Calculated properties

ScAlO3 [R-3], (11-20) surface, 10.2 Å film by PBE => mean distance to the nearest neighbour 1.907 Å, distance between the film's outermost nuclei 9.382 Å, shortest distance between two atoms 1.802 Å
WTiCN [P3m1] by LDA (VWN) => density of states within about 0.4 eV of the Fermi level 0.509 states/eV per atom, largest spin moment on one atom 0.000 μB
W3GeSi5 [Fmm2] by PET-OMat-S (machine-learned potential) => energy of formation -0.25 eV/atom
ZrHfCd₂O₆ [R3] by PBEsol => mean electron mass 0.38 m_e
Pt₂Li [Fd3̄m] by r2SCAN => lattice constant a 7.380 Å; vs expt.: a = 7.6 Å (diffraction)
Al₃PAs₂ [Imm2], Ge-on-As substitution, 1 out of 10 by LDA (remark: doubtful: it includes the strain energy of another functional's geometry) => substitution energy 1.98 eV
Sc3AlIn2N6 [P31m], neutral N interstitial, 36-atom cell, from the pure elements by PET-OMat-S (machine-learned potential) => defect formation energy 3.13 eV
ZnHgCdS₃ [P3m1], (112̄0) slab, 6.1 Å thin film by HSE06@PBE => computed smallest direct gap 2.460 eV